{"formula": "Zn₄Sn₃SiP₈", "sg": "C2, No. 5", "case": "-1.2% isotropic strain within the (001) plane", "xc": "PET-MAD-S 1.6 (machine-learned potential)", "volume per atom [Å^3/atom]": 21.3}
{"formula": "CaAl₂Te₄", "sg": "I422, No. 97", "xc": "MS-B86bl", "volume per atom [Å^3/atom]": 32.7}
{"formula": "V₃Co₂Ga₃", "sg": "P6̄2m, No. 189", "xc": "PET-OMat-S (machine-learned potential)", "volume per atom [Å^3/atom]": 13.3}
{"formula": "In₃Al₂B₃P₈", "sg": "P222, No. 16", "case": "+2% isotropic strain within the (010) plane", "xc": "PET-OMAD-S+D3(BJ) (machine-learned potential)", "volume per atom [Å^3/atom]": 18.1}
{"formula": "Pb₂CdBr₆", "sg": "P3̄1m, No. 162", "case": "under uniaxial strain of -1% in the [112̄0] direction", "xc": "rev-vdW-DF2", "volume per atom [Å^3/atom]": 33.5}
{"formula": "MnAl", "sg": "Pm3̄m, No. 221", "case": "+0.8% isotropic strain within the (001) plane", "xc": "r2SCAN", "remark": "doubtful", "volume per atom [Å^3/atom]": 13.9}
{"formula": "LaLu2TaO7", "sg": "Cmcm", "case": "-0.75% biaxial strain in the (001) plane", "xc": "PBEsol", "volume per atom [Å^3/atom]": 13.1}
{"formula": "FeNi3", "sg": "P4/mmm", "lab value": "FeNi3 (Pm-3m): volume = 11.14 Å³/atom (diffraction)", "xc": "rVV10", "remark": "not the ground state", "volume per atom [Å^3/atom]": 11.3}